{"formula": "Ba4 O10 Ti3", "sg": "Fmm2, #42", "case": "(010) slab, BaO termination above TiO₂, from the bulk band edges", "xc": "r²SCAN", "ionization potential (IP) [eV]": 3.3}
{"formula": "cubic Sc₂O₃", "sg": "Ia-3, #206", "case": "(110) slab, Sc termination above 3 O, from the bulk band edges", "xc": "HSE06", "ionization potential (IP) [eV]": 6.4}
{"formula": "Cr3 O8 Sr2", "sg": "P-1, #2", "case": "(001) slab, Sr termination above 4 O, from the bulk band edges", "xc": "HSE06", "ionization potential (IP) [eV]": 2.9}
{"formula": "MnAlSi", "sg": "I4mm", "case": "(001) surface, ending in Al over Mn, from the bulk band edges", "xc": "r²SCAN", "ionization potential (IP) [eV]": 3.6}
{"formula": "LaY7O12", "sg": "I212121", "case": "(111) surface, ending in 2 O over 4 O, 2 O and 4 O, from the bulk band edges", "xc": "HSE06", "ionization potential (IP) [eV]": 6.6}
{"formula": "Cu3 Er1 Fe4 O12", "sg": "Im-3, #204", "case": "(211) slab, ErFeO₂ (out of ErCuFe₂O₂) termination above O and O, from the bulk band edges", "xc": "r2SCAN+U", "remark": "4f levels left out", "ionization potential (IP) [eV]": 6.1}
{"formula": "Ba3 C1 Cl4 O3", "sg": "Pnma, #62", "case": "(001) slab, Cl termination above Ba, from the bulk band edges", "xc": "r²SCAN", "ionization potential (IP) [eV]": 5.9}
{"formula": "SrGe2O5", "sg": "C2/c", "case": "(110) surface, ending in O over Sr, from the bulk band edges", "xc": "HSE06", "ionization potential (IP) [eV]": 8.6}
{"formula": "C₁₀H₁₈O₄Sn₂", "sg": "P-1, #2", "case": "(100) slab, H (out of H₃C₂O₂) termination above H₂C (out of H₃C), H, C, Sn, 2 H, H (out of H₃C), H₄O, C, H₃C, H₂C₂O₂ (out of H₃C₂O₂) and C, from the bulk band edges", "xc": "r2SCAN+rVV10", "ionization potential (IP) [eV]": 5.1}
{"formula": "C₁₂H₈Ca₂O₆", "sg": "P2₁/c, #14", "case": "(010) slab, H termination above HO₂, from the bulk band edges", "xc": "r2SCAN+rVV10", "ionization potential (IP) [eV]": 5.9}
{"formula": "La1 O4 Sr1", "sg": "Cm, #8", "case": "(100) slab, O termination above La, from the bulk band edges", "xc": "r²SCAN", "ionization potential (IP) [eV]": 3.5}
{"formula": "Cs6 Ga1 Sb3", "sg": "P2₁/m, #11", "case": "(10-1) slab, Cs termination above Cs and Ga, from the bulk band edges", "xc": "HSE06", "ionization potential (IP) [eV]": 2.5}
{"formula": "Ge3As2Se6", "sg": "R-3m", "case": "(01-18) surface, ending in Se over As, from the bulk band edges", "xc": "HSE06", "ionization potential (IP) [eV]": 4.6}
{"formula": "Al7 F1 O16 Sr6", "sg": "I-42d, #122", "case": "(110) slab, O (out of AlO) termination above half a plane of Al₂O₄, Al, O, SrO₂, Al (out of AlO) and Sr, from the bulk band edges", "xc": "HSE06", "ionization potential (IP) [eV]": 6.9}
{"formula": "BaGa2O4", "sg": "Cmc21", "case": "(010) surface, ending in O over 2 Ga, from the bulk band edges", "xc": "r²SCAN", "ionization potential (IP) [eV]": 7.2}
{"formula": "Bi2NiMnO6", "sg": "P21/c", "case": "(010) surface, ending in O over O and Bi, from the bulk band edges", "xc": "r2SCAN+U", "ionization potential (IP) [eV]": 5.7}
{"formula": "Al1 Cl3", "sg": "C2/m, #12", "case": "(110) slab, Cl termination above Cl and Al, from the bulk band edges", "xc": "HSE06", "ionization potential (IP) [eV]": 9.6}
{"formula": "B4 Bi2 O10 Sr1", "sg": "P-1, #2", "case": "(001) slab, O termination above O and BiO, from the bulk band edges", "xc": "HSE06", "ionization potential (IP) [eV]": 6.5}
{"formula": "Mg4 N4 Ti1", "sg": "P-1, #2", "case": "(10-1) slab, Mg termination above N, Mg, N, Mg and MgN, from the bulk band edges", "xc": "r²SCAN", "ionization potential (IP) [eV]": 4.3}
{"formula": "La1 Mg2 P3 Zn1", "sg": "P6₃/mmc, #194", "case": "(0001) slab, half a plane of ZnP termination above Mg, from the bulk band edges", "xc": "r²SCAN", "ionization potential (IP) [eV]": 4.3}
{"formula": "Al1 As8 Ga7", "sg": "F-43m, #216", "case": "(110) slab, Ga₄As₄ termination above Ga₃AlAs₄, from the bulk band edges", "xc": "HSE06", "ionization potential (IP) [eV]": 5.4}
{"formula": "S3 Se1 Zr2", "sg": "C2/m, #12", "case": "(100) slab, Se termination above 3 S, from the bulk band edges", "xc": "HSE06", "ionization potential (IP) [eV]": 6.6, "expt.": "ZrS1.5Se0.5 (alloy, P-3m1): ionisation energy 6.74 eV ((001) face, photoemission threshold)"}
{"formula": "Bi2AsS2", "sg": "C2/m", "case": "(20-3) surface, ending in S over S and As, from the bulk band edges", "xc": "HSE06", "ionization potential (IP) [eV]": 5.3}
{"formula": "Ca1 O6 Sn2 Sr1", "sg": "Pmn2₁, #31", "case": "(010) slab, 2 O termination above SrO, from the bulk band edges", "xc": "HSE06", "ionization potential (IP) [eV]": 7.4}